compound  symmetry  case  theory  remark  computed band gap [eV]  observed
W2TiMoSe8  Pmm2  +1.5% shear strain between [010] and [100]  GFN1-xTB (tight binding)  doubtful: it relaxed to a cell whose proportions differ from the given one's by over 8%  0.0  -
RuCuP  F-43m  -  LDA  -  0.0  -
BeCdGe2Bi4  I-4  -  PBEsol  -  0.0  -
YNiIn2  Cmcm  -  SOGGA11  -  0.0  -
Ra2SrCaBr8  C2/m  -  HISS  -  5.6  -
CsCu3S2  C2/m  keeping the TlCu3S2 lattice  r2SCAN  -  1.0  -
Rb4NaH5  R-3m  -  evGW@r2SCAN  -  6.3  -
Li2YBiTe4  P2/m  -  GW (G0W0 from r2SCAN)  -  2.0  -
LiFeCl6  P-1  -  M08-SO  -  2.8  -
Ga5N2P3  Imm2  -  HSE06  -  0.8  -
LiSrAs  P63/mmc  -  GW (G0W0 from HSE06)  -  2.3  -
KSrCO3F  P-6m2  -2% biaxial strain in the (0001) plane  HSE06@PBE  -  6.0  unstrained KSrCO3F (P-6m2): optical gap = 6.36 eV (single crystal, UV transmission cut-off wavelength)
Mg2STe  P3m1  -3% [0001] uniaxial strain  LDA  -  1.6  -
Bi2O2S  Pnnm  at 16 GPa  HSE06  -  1.5  -
Ga4PAs2Sb  I-4  -1% [110] uniaxial strain  LC-ωPBE  -  5.6  -
V3N  P6322  keeping the Co3N lattice  HSE06  -  0.0  unstrained V3N (phase not stated): band gap = 0 eV (metallic, no gap)
NbWHfC3  P3m1  -  HISS+SOC  -  0.0  -
Li3In  Fm-3m  at 3 GPa  HSE06  -  0.0  -
MgAs2O6  P-31m  -  r2SCAN  -  4.0  -
PbSe2  I4/mcm  +0.75% uniaxial strain along [100]  sX-LDA  -  0.0  -
LaZrCo2Si2  P-3m1  -3% isotropic strain within the (0001) plane  LDA  -  0.0  -
LaTi2InC  P4/mmm  -  r2SCAN+SOC  -  0.0  -
Ti2AlSb3  P-4m2  -  TASK  -  0.0  -
RbZnAs  P63/mmc  on the lattice of KZnAs  GAM  -  0.3  -
Zr2TiZn  P4/mmm  -  PBEsol  -  0.0  -
NbVN  P31m  -  HSE06  -  0.0  -
Ba2LuPO6  Fm-3m  -  HSE06  -  6.4  -
HgPb3Se3Te  R3m  at 4 GPa  WC  doubtful: the gap is so narrow that the bands may be crossed or inverted  0.1  -
HfZrTi2Si2  Cm  -  HSE06  -  0.0  -
InFeCl6  P-1  -  HSE06  -  2.6  -
Sc2Cu3In2  R-3m  -  HSE12s  -  0.0  -
Ga2S2Te  I41md  -3% uniaxial strain along [100]  HSE06  -  2.9  -